Computed values

We ran PBEsol on Al₂PdPt₃Y₂ (No. 156) and found that its mean atomic volume is 18.2 A^3/atom.
When AlAsGa₂P₂ (No. 119) (at p = 1 GPa) is calculated with GFN1-xTB (tight binding), the mean atomic volume is 22.1 A^3/atom.
When AlAsGa₃N₃ (No. 156) is calculated with PET-OMat-S (machine-learned potential), the mean atomic volume is 14.0 A^3/atom.
We ran PBEsol on Pb5HgSe3Te3 (P3m1) and found that its mean atomic volume is 29.7 A^3/atom.
We ran rev-vdW-DF2 on MgNScZr₂ (No. 123) and found that its mean atomic volume is 18.1 A^3/atom.
When CaPt₂TiZr (No. 119) is calculated with PBEsol, the mean atomic volume is 21.2 A^3/atom.
When CuO₂Y (No. 12) is calculated with PBEsol, the mean atomic volume is 15.1 A^3/atom.
When AlAuS₂ (No. 122) is calculated with PET-OMAD-S (machine-learned potential), the mean atomic volume is 20.5 A^3/atom.
When IrNi₂PdSi₂ (No. 99) is calculated with r2SCAN, the mean atomic volume is 12.3 A^3/atom.
We ran r2SCAN on ordered Sn₀.₄Si₀.₅Ge₀.₁ (No. 44) and found that its mean atomic volume is 25.9 A^3/atom.
When ordered Mg₀.₂₅Zn₀.₇₅S₀.₅Se₀.₅ (No. 6) is calculated with r²SCAN+rVV10, the mean atomic volume is 21.7 A^3/atom.
We ran HSE06 on Y2CoNiIn4 (Amm2) and found that its mean atomic volume is 20.5 A^3/atom.
We ran LDA on NiO₆SeSr (No. 149) (at p = 4 GPa) and found that its mean atomic volume is 11.5 A^3/atom.
We ran GFN1-xTB (tight binding) on AlAs₃Ga₃N (No. 25) and found that its mean atomic volume is 20.0 A^3/atom.
When Cu2ZnIn2Se5 (Cm) is calculated with MACE-MPA-0+D3(BJ) (machine-learned potential), the mean atomic volume is 24.1 A^3/atom.
We ran PET-OMat-S (machine-learned potential) on CoPtRuW (No. 47) and found that its mean atomic volume is 13.9 A^3/atom.
We ran PET-OMat-S (machine-learned potential) on Ba₂Li₂S₂Se₃Zr (No. 12) and found that its mean atomic volume is 25.8 A^3/atom.
We ran r2SCAN on CaO (F-43m) and found that its mean atomic volume is 17.7 A^3/atom. Experimentally, CaO (Fm-3m) has a volume of 13.94 Å³/atom (298 K, diffraction).
We ran AM05 on ordered Ge₀.₇₅Si₀.₂₅ (No. 160) (+2% (0001) biaxial strain) and found that its mean atomic volume is 23.1 A^3/atom.
We ran r2SCAN on AlGeW₄ (No. 97) and found that its mean atomic volume is 15.2 A^3/atom.
We ran LDA on F₆LiTa (No. 225) and found that its mean atomic volume is 14.1 A^3/atom.
When Fr2MnI2Cl4 (I4/mmm) (-0.5% biaxial strain in the (001) plane) is calculated with PBEsol, the mean atomic volume is 32.2 A^3/atom.
When TiNiCuAl (P-6m2) is calculated with vdW-DF3-opt1, the mean atomic volume is 13.3 A^3/atom.
We ran PBEsol on InOSn₃ (No. 221) (-2% (001) biaxial strain) and found that its mean atomic volume is 22.0 A^3/atom.
When HfTiSi2O8 (C222) (-1.5% uniaxial strain along [010]) is calculated with PBEsol, the mean atomic volume is 10.6 A^3/atom.
We ran HSE06 on Hg₄Pb₃S₄Sn (No. 156) (remark: doubtful: it relaxed to a cell whose proportions differ from the given one's by over 8%) and found that its mean atomic volume is 30.1 A^3/atom.
When CaO₃SeW (No. 1) is calculated with optB88-vdW, the mean atomic volume is 17.5 A^3/atom.
When Cu2CdSiS3Se (Cm) is calculated with MACE-MPA-0 (machine-learned potential), the mean atomic volume is 20.5 A^3/atom.
When MgCdSSe (P3m1) (-1% biaxial strain in the (0001) plane) is calculated with r2SCAN, the mean atomic volume is 25.4 A^3/atom.
We ran HSE06 on MoSiTa (No. 69) and found that its mean atomic volume is 15.1 A^3/atom.
When PbSi4C3Ge2 (Cm) is calculated with HSE06, the mean atomic volume is 15.2 A^3/atom.
We ran r2SCAN on MoN₄Ti₂V (No. 156) and found that its mean atomic volume is 9.6 A^3/atom.